DFT results

Task: estimate the PBE0@PBE result for Ge3Si3N8 (space group R3).
Answer: calculated lowest direct band-gap energy E_dir 5.416 eV

Task: estimate the HSE06@PBE result for an atomically thin sheet of palladium disulfide.
Answer: calculated band gap Eg 2.1 eV

Q: What does PET-OMAD-S (machine-learned potential) give for Ga5P4As (space group I-4m2)?
A: The lowest q = 0 optical phonon frequency ν_opt (minus sign if imaginary) is 65.57 1/cm.

Task: estimate the PBEsol result for zirconium orthogermanate (space group Cmmm) (remark: without LO-TO splitting).
Answer: highest optical phonon frequency at Γ 781 1/cm
When ZrGeO4 (I41/a) is measured, the highest zone-centre phonon is 802 cm⁻¹ (powder, Raman spectroscopy).